DFT results

LaCuO3 (R-3c), Nb substituting for La, 1 in 8 by DFT-PBEsol => a-axis lattice constant 5.442 Å, c-axis length 13.36 Å, average distance from the dopant site to its 9 nearest neighbors 2.324 Å, change in average atomic volume 0.717 %
GeAs2Te4 (R-3m), point defect Br_Te (6-fold site), 1 in 16 by r2SCAN+rVV10 => a-axis lattice constant 4.105 Å, c-axis length 40.34 Å, average distance from the dopant site to its 6 nearest neighbors 3.053 Å, change in average atomic volume 0.994 %
TiI2O7 (Cmc21), point defect Se_O (site 1 of 4), 1 in 28 by DFT-PBEsol => a-axis lattice constant 10.46 Å, b-axis lattice constant 8.037 Å, c-axis length 7.411 Å, average distance from the dopant site to its 2 nearest neighbors 2.522 Å, change in average atomic volume 7.539 %
PdGeS2Se (C2/m) by r2SCAN+rVV10 => a-axis lattice constant 14.32 Å, b-axis lattice constant 3.502 Å, c-axis length 9.364 Å
Au3SnSb2 (I4/mmm), point defect Mg_Sn, 1 in 5 by DFT-r2SCAN => a-axis lattice constant 4.001 Å, c-axis length 17.34 Å, average distance from the dopant site to its 6 nearest neighbors 2.847 Å, change in average atomic volume -0.431 %
Fe3O4 (I41/amd) by DFT-r2SCAN => a-axis lattice constant 5.976 Å, c-axis length 8.450 Å
β-Y2Si2O7 (C2/m), Mn substituting for Si, 1 in 6 by DFT-HSE06 => a-axis lattice constant 6.910 Å, b-axis lattice constant 8.992 Å, c-axis length 4.791 Å, average distance from the dopant site to its 4 nearest neighbors 1.749 Å, change in average atomic volume 1.511 %
Hf3Cu4Si4 (Immm) by DFT-r2SCAN => a-axis lattice constant 3.892 Å, b-axis lattice constant 6.330 Å, c-axis length 12.93 Å, density 9.403 g cm⁻³, mean NN distance 2.456 Å, average bond length from Hf to its 6 closest atoms 2.791 Å
Ca2Pt3PdSi4 (C222) by DFT-r2SCAN => a-axis lattice constant 5.938 Å, b-axis lattice constant 5.941 Å, c-axis length 9.851 Å
3C-SrIrO3 by DFT-r2SCAN => a-axis lattice constant 5.608 Å, b-axis lattice constant 7.866 Å, c-axis length 5.567 Å, density 8.868 g cm⁻³, mean NN distance 2.099 Å, minimum atomic pair distance r_min 2.013 Å; vs experiment: a = 5.591, b = 7.882, c = 5.562 Å (orthorhombic perovskite (GdFeO3-type), powder, diffraction, on the paper's own axes)
L10 NiFe (P4/mmm), point defect Cu_Fe, 1 in 16 by DFT-r2SCAN => a-axis lattice constant 2.521 Å, c-axis length 3.510 Å, average distance from the dopant site to its 12 nearest neighbors 2.502 Å, change in average atomic volume -0.023 %
stannite copper zinc germanium sulfide, point defect O_S, 1 in 16 by DFT-r2SCAN => a-axis lattice constant 5.240 Å, c-axis length 10.53 Å, average distance from the dopant site to its 4 nearest neighbors 2.100 Å, change in average atomic volume -2.437 %